{"formula": "CsHgScTe3", "sg": "Cmcm, orthorhombic", "xc": "r²SCAN, of the electrons alone, at long wavelengths", "real part of the refractive index": 2.777, "n_max − n_min": 0.852}
{"formula": "ZrGe2O6", "sg": "P-31m, trigonal", "xc": "r²SCAN, of the electrons alone, at long wavelengths", "real part of the refractive index": 2.068, "n_max − n_min": 0.004}
{"formula": "Pb2Si5O12", "sg": "I-4, tetragonal", "xc": "r²SCAN, of the electrons alone, at long wavelengths", "real part of the refractive index": 1.623, "n_max − n_min": 0.001}
{"formula": "TiRuTe", "sg": "F-43m, cubic", "xc": "PBEsol, of the electrons alone", "real part of the refractive index": 4.365, "n_max − n_min": 0.000}
{"formula": "LiAlF4", "sg": "P4/mmm, tetragonal", "xc": "r²SCAN, of the electrons alone, at long wavelengths", "real part of the refractive index": 1.275, "n_max − n_min": 0.009}
{"formula": "Li4SrP2", "sg": "R-3m, rhombohedral", "xc": "r²SCAN, of the electrons alone", "real part of the refractive index": 2.583, "n_max − n_min": 0.139}
{"formula": "PrScO3", "sg": "Pnma, orthorhombic", "xc": "r²SCAN, of the electrons alone, at long wavelengths", "real part of the refractive index": 2.136, "n_max − n_min": 0.053, "experiment": "PrScO3 (Pnma): refractive index 2.2 (film, ellipsometry at 400 nm)"}
{"formula": "Rb2LiLaF6", "sg": "Fm-3m, cubic", "xc": "r²SCAN, of the electrons alone, at long wavelengths", "real part of the refractive index": 1.479, "n_max − n_min": 0.000}